Compound & Space group & Case & Method & Volume [Å³/atom] & expt. \\
\hline
MnCo & P-6m2 & +3% uniaxial strain along [0001] & LDA & 9.9 & - \\
3C-SiC & F-43m & -0.5% biaxial strain in the (111) plane & GFN1-xTB (tight binding) & 11.2 & unstrained SiC (F-43m): volume 10.35 Å³/atom (diffraction) \\
Be2 C2 Ta1 V1 & No. 187 & - & GGA-PBEsol & 8.6 & - \\
O6 Sn1 Sr2 Zr1 & No. 123 & - & SevenNet-l3i5 (machine-learned potential) & 14.3 & - \\